Calculated properties

When Mg3Hg2Se5 (R3m) is calculated with r2SCAN meta-GGA, the V/N is 28 Å³ per atom.
We ran PET-OMat-S (machine-learned potential) on Pt3PdSi2 (Cm) (remark: doubtful) and found that its ΔE_f is -0.7 eV/atom.
When AcScTeO6 (P312) (+2% uniaxial strain along [0001], other dimensions held) is calculated with LMBJ, the calculated smallest valence-to-conduction band gap at the same k-point is 5.112 eV.
When CdN6 (No. 5) is calculated with SCAN0, the calculated electronic band gap is 4.4 eV.
When Al6As5Sb (P3m1) is calculated with TASK, the harmonic average of the effective mass of holes over crystal directions is 0.312 m₀.
We ran PET-MAD-S 1.6+D3(BJ) (machine-learned potential) on BSi2As (No. 122) (under biaxial strain of +0.75% in the (001) plane) and found that its V/N is 16 Å³ per atom.
We ran DFT-LDA on Zn2Si (No. 225) and found that its N(E) within ~0.2 eV of E_F is 0.218 states/eV per atom and its mean magnitude of the group velocity on the Fermi surface is 10.22 10⁵ m/s.
When KLuSe2 (No. 164) (under biaxial strain of -2% in the (10-10) plane) is calculated with RS-DDH, the calculated smallest valence-to-conduction band gap at the same k-point is 3.854 eV.
When In5GaP4As2 (No. 1) is calculated with HSE06 hybrid DFT, the calculated electronic band gap is 1.1 eV.
When Bi2STeCl2 (No. 156) (+1% axial strain in the [0001] direction) is calculated with DSH, the calculated smallest valence-to-conduction band gap at the same k-point is 1.946 eV.
We ran HSE06 hybrid DFT on Zn8SSe7 (No. 156) and found that its calculated smallest valence-to-conduction band gap at the same k-point is 2.501 eV.
When TiPSe (No. 71) is calculated with HSE06 hybrid DFT, the V/N is 16 Å³ per atom.
When Fe2Si (No. 164) (sheared by +0.75% between the [0001] and [11-20] axes) is calculated with HSE06 hybrid DFT, the calculated electronic band gap is 0.0 eV.
We ran MACE-MPA-0 (machine-learned potential) on VSnO4 (No. 109) and found that its K_0 is 215 GPa.
We ran r2SCAN meta-GGA on α-BiB3O6 and found that its Hill shear modulus is 31.96 GPa, its polycrystalline Young's modulus (Hill) is 79.41 GPa, its ν (Hill average) is 0.242, its longitudinal sound speed in the polycrystalline material is 4.359 km/s and its transverse acoustic velocity v_T in polycrystalline form is 2.542 km/s.
We ran HSE06 hybrid DFT on Mg6Ir2Rh (No. 164) and found that its V/N is 16 Å³ per atom.
When TiCuZnAl (No. 47) is calculated with HSE06 hybrid DFT (remark: doubtful: it relaxed to a cell whose proportions differ from the given one's by over 8%; without LO-TO splitting), the highest phonon wavenumber at q = 0 (without LO–TO splitting) is 381 1/cm.
We ran rVV10 on MnCoSe2 (No. 115) (remark: doubtful; without LO-TO splitting) and found that its highest phonon wavenumber at q = 0 (without LO–TO splitting) is 291 1/cm.
In the lab, unstrained HfSe2 (1T, P-3m1) shows a smallest direct gap of 2.02 eV (reflectivity). We ran DD-PBE0 on 1T-HfSe2 (P-3m1) (-1.6% uniaxial strain along [1-100]) and found that its calculated smallest valence-to-conduction band gap at the same k-point is 1.869 eV.
When HfTeHBr (No. 160) is calculated with MACE-MPA-0+D3(BJ) (machine-learned potential), the Hill shear modulus is 29.55 GPa, the polycrystalline Young's modulus (Hill) is 74.35 GPa, the elastic stiffness c11 is 121.7 GPa, the elastic stiffness c12 is 47.08 GPa, the elastic stiffness c13 is 14.84 GPa and the elastic stiffness c33 is 82.34 GPa.
When InGa3AlN5 (No. 160) (under biaxial strain of -1.6% in the (0001) plane) is calculated with HSE06 hybrid DFT, the out-of-plane strain ε_⊥ for the (0001) orientation is 0.730 %.
We ran r2SCAN+D3(BJ) on HfVI6 (No. 12) (biaxially strained by +1.5% in the (0001) plane, cell otherwise fixed) and found that its mean nearest-neighbour distance is 2.832 angstrom, its min. Hf–1NN distance is 2.844 angstrom and its largest Hf–ligand distance in the first coordination shell is 2.844 angstrom.
We ran DFT (PBEsol) on IrCoCu2Al4 (Cmm2) and found that its K_0 is 174 GPa.
We ran DFT-LDA on Ca3GaO (Pm-3m) (+1.6% biaxial strain in the (001) plane, other dimensions held) and found that its N(E) within ~0.2 eV of E_F is 0.765 states/eV per atom, its strain-induced change in total energy is 3.799 meV/atom and its mean in-plane stress (negative in compression) is 2.083 GPa.